BaAl2SiSe6 (P1) | r2SCAN+D3(BJ)-ATM (remark: doubtful) | hole conductivity effective mass (directional harmonic mean) 1.090 m_0
tetragonal Tl₂HgSiSe₄ (I4̄2m, no. 121), (100) plane strained biaxially by +1.5% | r2SCAN (remark: without LO-TO splitting) | top zone-centre optical mode 394 cm^-1
Ba2MgSe3 (Immm) | LAK | hole conductivity effective mass (directional harmonic mean) 0.615 m_0 | median optical transition energy 6.149 eV
tetragonal LaRh₂In₂B (P4/mmm, no. 123), in the LaCo₂In₂B lattice | r2SCAN (remark: without LO-TO splitting) | top zone-centre optical mode 523 cm^-1
monoclinic Ga₃AlN₃As (Cm, no. 8) | AM05 | average DOS within approximately ±0.2 eV of the Fermi level 0.050 states/eV per atom
LuNbS4 (C2/c) | PBEsol | E_f -1.32 eV per atom
Li6As2O6SeS (R3) | PBEsol | average electron effective mass 0.90 m_0
Al4N2PSb (Pm), +1.5% uniaxial strain along [001], other dimensions held | HSE06 | theoretical bandgap energy 0.00 eV
pyrochlore Y2Hf2O7 (Fd-3m) | HSE06 | theoretical bandgap energy 4.80 eV
monoclinic OsRuFe₂P₈ (C2/m, no. 12), under uniaxial strain of -1% in the [001] direction | SevenNet-0+D3(BJ) (machine-learned potential) | wavenumber of the lowest-lying optical phonon at the Brillouin zone centre (negative if imaginary) -147.0 cm^-1
AcAg2BSe2S2 (C2) | vdW-DF2 | atomic volume 23.9 A^3/atom
trigonal Pt₃Au₂Cu (P3̄m1, no. 164) | r2SCAN+SOC | average DOS within approximately ±0.2 eV of the Fermi level 0.492 states/eV per atom
tetragonal BaSc₂Y (P4/mmm, no. 123) | MACE-MPA-0 (machine-learned potential) | C11 30.55 GPa | C12 33.48 GPa | C13 15.24 GPa | C33 21.78 GPa | C44 15.11 GPa
monoclinic Ge₂S₃Se (Pm, no. 6), +2% biaxial strain parallel to (100), zero out-of-plane strain | rVV10 (remark: without LO-TO splitting) | top zone-centre optical mode 329 cm^-1
tetragonal Cu₂InGaS₄ (I4̄2m, no. 121) | LDA (remark: doubtful: it includes the strain energy of another functional's geometry) | E_f -0.62 eV per atom
tetragonal Gd₂BiO₂ (I4/mmm, no. 139), under uniaxial strain of +0.5% in the [001] direction | PBEsol | unit-cell parameter a 3.867 Å | c lattice constant 13.56 Å | density 9.100 g/cm³ | mean NN distance 2.503 Å | d_min(Gd–first shell) 2.243 Å | longest Gd–neighbour distance in the first coordination sphere 2.243 Å [lab value: unstrained Gd2BiO2 (I4/mmm): a = 3.918 Å (powder)]